[MACE-MPA-0 (machine-learned potential)] BaCaCd2O4 (P4/mmm): volume = 16.5 Å³/atom
[MACE-MPA-0+D3(BJ) (machine-learned potential)] MgScGaO4 (R3m), +1% uniaxial strain parallel to [0001]: volume = 11.4 Å³/atom
[LDA] KGaF4 (I-4m2): volume = 14.5 Å³/atom [measured: KGaF4 (Pnma): volume 14.56 Å³/atom (diffraction)]
[r2SCAN] Lu2InGaSe6 (P-3m1): volume = 28.0 Å³/atom
[PBE] TaNbO5 (Cm), under biaxial strain of -2.25% in the (001) plane: volume = 18.1 Å³/atom
[PBEsol] Ir3AuAlB7 (Pm): volume = 10.5 Å³/atom
[PBE] Ag2CuSn (Pm), +3.6% uniaxial strain along [010]: volume = 18.1 Å³/atom
[PBEsol] paraelectric LiNbO3 (R-3c), -3% biaxial strain in the (0001) plane: volume = 10.2 Å³/atom [measured: unstrained LiNbO3 (R-3c): volume 10.29 Å³/atom (diffraction)]